## Ti2Pt (space group I4/mmm)
LDA results
mean atomic volume: 15.1 A^3/atom

## CsMgZn3As3 (space group Pmm2)
PBEsol results
mean atomic volume: 23.3 A^3/atom

## EuGe2-type CaSi2
r²SCAN-L results
mean atomic volume: 21.2 A^3/atom
measured: volume = 22.25 Å³/atom (diffraction)

## In (space group I4/mmm)
r²SCAN results
mean atomic volume: 26.2 A^3/atom
measured: volume = 26.14 Å³/atom (diffraction)